PbHg4S5 (P3m1) / r2SCAN / volume 27.8 Å³/atom
Ge3 Mn1 Ru4 (I4/mmm, no. 139) / PBEsol / volume 13.3 Å³/atom
K1 Sb1 Se1 Te1 (R3m, no. 160) / PET-OMAD-S (machine-learned potential) / volume 31.7 Å³/atom
alpha-KrF2, under 2 GPa / SevenNet-l3i5+D3(BJ) (machine-learned potential) / volume 18.0 Å³/atom
Nb3Co8Pt (P3m1) / PET-OMat-S (machine-learned potential) / volume 12.6 Å³/atom
Fe2 Ge3 La2 Si1 (Pm, no. 6) / PET-OMat-S (machine-learned potential) / volume 19.0 Å³/atom
gamma-TiAl / HSE06 / volume 16.0 Å³/atom
Co1 Ni3 Si4 V4 (Pmm2, no. 25) / HISS / volume 13.1 Å³/atom
D019 Fe3Ge (P63/mmc), -2.4% biaxial strain in the (0001) plane / SevenNet-0 (machine-learned potential) / volume 11.6 Å³/atom [expt.: unstrained Fe3Ge (P63/mmc): volume 12.21 Å³/atom (diffraction)]
YNi2B2 (Fddd) / PBEsol / volume 12.0 Å³/atom
C2HBr5 (Pnma, no. 62), under 1.5 GPa / r²SCAN+D3(BJ) / volume 22.6 Å³/atom
Pt4 Rh1 Sc5 (P4/mmm, no. 123) / r2SCAN / volume 17.6 Å³/atom